Within PBEsol, orthorhombic Ti3NbSi2Pb2 (Pmmm) (P = 16 GPa) is found to have an atomic volume of 15.9 A^3/atom. orthorhombic SnSiO4 (Cmmm) was studied in rigid-ion Morse (force field), where its lowest optical phonon frequency at Γ (imaginary shown as negative) equals -217.2 cm⁻¹. Within PBEsol, cubic BaSrHf2O6 (Fm-3m) (remark: without LO-TO splitting) is found to have a highest-frequency Γ mode without LO–TO splitting of 819 cm⁻¹. As measured, RuAs2 (Pnnm) has a volume of 16.61 Å³/atom (diffraction). Within PBE, marcasite-type ruthenium diarsenide (Pnnm) is found to have an atomic volume of 17.4 A^3/atom. When Si (Fd-3m) is measured, the volume is 20.02 Å³/atom (300 K, diffraction). Within SCC-DFTB (tight binding), cubic silicon (Si) (I-43m) is found to have an atomic volume of 22.4 A^3/atom. GeSnO2 (Cmc21) was studied in HSE06@PBE, where its computed band gap equals 2.29 eV. trigonal Sn4ZrGe3 (P3m1) was studied in PBE, where its density ρ equals 5.197 g/cc, its average nearest-neighbour interatomic distance equals 2.689 angstrom, its lattice constant a equals 4.396 angstrom, its length of lattice vector c equals 14.97 angstrom and its ⟨d⟩ from the Zr site to its 4 NNs equals 2.814 angstrom. Within PBE, tetragonal HfMoTi2O8 (P422) is found to have an atomic volume of 10.3 A^3/atom. tetragonal GaNO4 (I-4) was studied in LDA, where its bulk modulus B0 equals 61 GPa. Within r2SCAN, jadeite (NaAlSi2O6) (C2/c) (+0.75% biaxial strain in the (001) plane) is found to have a computed band gap of 6.25 eV. Within PBE, trigonal In2PAs (P3m1) is found to have a stiffness matrix element C44 of 22.49 GPa, an isotropic Poisson ratio (VRH) of 0.282, an empirically predicted hardness HV of 4.068 GPa, a polycrystalline longitudinal sound velocity of 4.225 km/s, a vt (polycrystal) of 2.328 km/s and a θD from elastic constants of 254.3 K. rhombohedral InBBi2 (R3m) (fixed InBSb2 cell) was studied in r2SCAN, where its computed band gap equals 0.00 eV. Within LDA, L12 PtCu3 is found to have a lowest optical phonon frequency at Γ (imaginary shown as negative) of 149.7 cm⁻¹. RbLuSn2O6 (Amm2) (at 1.5 GPa) was studied in optB88-vdW, where its computed band gap equals 1.42 eV. Within PBE+U, EuCo9Si4 (I4/mcm) is found to have a largest atomic spin magnetic moment of 6.670 Bohr magnetons. hexagonal K6ZnTe4 (P6_3mc) (-1% (0001) biaxial strain) was studied in PBE, where its lattice constant a equals 10.87 angstrom, its length of lattice vector c equals 8.565 angstrom, its density ρ equals 3.069 g/cc, its average nearest-neighbour interatomic distance equals 3.169 angstrom, its minimum first-shell distance around Zn equals 2.744 angstrom and its distance from Zn to its farthest first-shell neighbor equals 2.763 angstrom. trigonal Zn2NiO3 (P-3m1) was studied in PBE, where its θD from elastic constants equals 478.5 K and its mh* (harmonic average over directions) equals 1.447 m_0. hexagonal niobium nitride (NbN) (P6_3mc) was studied in MACE-MPA-0 (machine-learned potential), where its total energy with respect to the P63/mmc structure (form 1) equals 225.0 meV per atom. Li4BaMgSi2 (Pmm2) (-2.4% biaxial strain in the (100) plane) was studied in PBEsol, where its ΔE vs. the undeformed cell equals 5.637 meV per atom and its average of the two in-plane principal stresses (tension taken as positive) equals -1.797 GPa. Within PET-OMat-S (machine-learned potential), monoclinic Ta2Nb3N5 (C2/m) is found to have an enthalpy of formation of -0.93 eV atom⁻¹. In experiments on Al0.5In0.5N (alloy, wurtzite, P63mc), the optical gap is 2.56 eV (film, sputtered on sapphire, degenerate n-type 10^20-10^21 cm-3, Burstein-Moss shifted). InAlN2 (P3m1) (+1.5% biaxial strain in the (0001) plane) was studied in PBEsol+D3(BJ), where its computed band gap equals 0.83 eV. Within PET-OMat-S (machine-learned potential), rhombohedral W3Ta3Co7 (R3m) is found to have an enthalpy of formation of -0.15 eV atom⁻¹. orthorhombic W3MoSe8 (Imm2) was studied in GFN1-xTB (tight binding), where its computed band gap equals 1.40 eV. monoclinic InGa2AlAs4 (Cm) (uniaxial [001] strain of +0.75%) was studied in PET-OMat-S (machine-learned potential), where its atomic volume equals 25.2 A^3/atom. monoclinic SiSI2 (C2/m) was studied in optB86b-vdW, where its computed band gap equals 0.00 eV. Within LDA, tetragonal SrCaTi2O6 (I-42m) (+0.8% (001) biaxial strain) (remark: doubtful) is found to have a mh* (harmonic average over directions) of 1.876 m_0. Within PBE, monoclinic Sc5In2N7 (C2/m) (+0.8% (010) biaxial strain) is found to have a computed band gap of 0.90 eV. Within r²SCAN+rVV10, trigonal PbAs2O6 (P-31m) is found to have a stiffness matrix element C33 of 160.6 GPa, a stiffness matrix element C44 of 50.13 GPa, an isotropic Poisson ratio (VRH) of 0.297, a polycrystalline longitudinal sound velocity of 5.765 km/s, a vt (polycrystal) of 3.099 km/s and a θD from elastic constants of 442.7 K. SrNdCo4O7 (C2) was studied in PBE+U, where its atomic volume equals 13.9 A^3/atom. tetragonal BaCa2PbO (P4/mmm) was studied in MACE-MPA-0 (machine-learned potential), where its lowest optical phonon frequency at Γ (imaginary shown as negative) equals 52.19 cm⁻¹. Within PET-OMAD-S (machine-learned potential), monoclinic AlB5N4P2 (Cm) is found to have an atomic volume of 11.1 A^3/atom. Within rev-vdW-DF2, trigonal Ti2CrS2Se4 (P3m1) is found to have an enthalpy of formation of -1.01 eV atom⁻¹.